crystal; symmetry; system; measured; theory; remark; result
Cu₂AgSb; P4/mmm, No. 123; -; -; HSE06; -; density of states within about 0.2 eV of the Fermi energy 0.240 states/eV per atom
PbH₃BrClF; Pnma, No. 62; -; -; r2SCAN+D3(BJ); -; hole effective mass (harmonic mean over directions) 2.674 m_0
Nb5B6; Cmmm; -2.4% biaxial strain in the (100) plane; -; r2SCAN; -; "density of states within about 0.4 eV of the Fermi energy 0.247 states/eV per atom; elastic strain energy 25.05 meV/atom; average in-plane stress (σxx + σyy)/2 (tensile > 0) -16.35 GPa"
Ti₂TaV₃C₄; P-3m1, No. 164; at 8 GPa; -; r2SCAN; -; average volume per atom 11.2 Å3/atom
Au5Zn; P-62m; -; -; HSE06; -; density of states within about 0.2 eV of the Fermi energy 0.221 states/eV per atom
Cs₂NaCoC₆N₆; Fm-3m, No. 225; -; -; DD-r2SCANH; -; calculated bandgap energy 9.75 eV
SrPbH2O2ClBr; P3m1; +1.6% uniaxial strain along [11-20], other dimensions held; -; HSE06; -; "mean NN distance 1.837 Å; minimum first-shell coordination distance d_min of Pb 2.515 Å; first-shell Pb bond distance (max.) 2.537 Å"
LaCu₂Ga₂; P4/nmm, No. 129; -; -; PET-OMat-S (machine-learned potential); -; "Voigt–Reuss–Hill shear modulus 22.48 GPa; Young's modulus (Voigt–Reuss–Hill average) 61.82 GPa; C11 136.9 GPa; C12 39.88 GPa; C13 70.96 GPa; C33 104.5 GPa"
C4H8N2O2Se; P-1; -; -; rVV10; -; formation energy per atom -0.16 eV atom⁻¹
Sn₂MnTe₄; C2/m, No. 12; spins parallel; -; LDA; -; average volume per atom 28.3 Å3/atom
SrCaTeO₅; P1, No. 1; -; -; LMBJ; -; conduction-band effective mass 1.06 m_0
MgCr₂Pd₉; I4/mmm, No. 139; -; -; PBEsol; not the ground state; average volume per atom 14.3 Å3/atom
SbSeBr; P3m1, No. 156; P3m1 order with 25% unlike pairs; -; rSCAN; doubtful: it includes the strain energy of another functional's geometry; energy difference ΔE with respect to the P63mc ordered configuration 171.5 meV/atom
AlB2-type YSi₂; -; -2% uniaxial strain along [0001]; unstrained YSi2 (P6/mmm): volume = 17.53 Å³/atom (diffraction); SevenNet-l3i5 (machine-learned potential); -; average volume per atom 19.1 Å3/atom
NaCu₂VS₄; P-42m, No. 111; -; -; PBEsol+DMFT; -; "largest long-lived d-shell local moment in the paramagnetic state 0.006 μ_B; instantaneous d-shell moment (maximum over sites) 1.702 μ_B"
C3H6MoN2O6; P21/m; -; -; r2SCAN; -; hole effective mass (harmonic mean over directions) 6.834 m_0